Simulation summary

| formula | space group | system | theory | vacuum work function [eV] | measured |
|---|---|---|---|---|---|
| Rh | Fm-3m | (111) surface, 8.7 Å film | DFT (r2SCAN) | 5.13 | work function = 5.6 eV ((111) face) |
| bcc Fe | Im-3m | (001) surface, 14.2 Å film | DFT (r2SCAN) | 3.73 | work function = 4.68 eV (bcc, single crystal, (001) face) |
| L12 FeNi3 | Pm-3m | (111) surface, 8.2 Å film | vdW-DF-cx | 4.83 | - |
| delafossite CoPdO2 | - | (11-20) surface, 4.2 Å film | DFT-PBE | 4.51 | CoPdO2 (R-3m): work function = 7.8 eV (single crystal, (0001) face, scanning tunnelling microscopy) |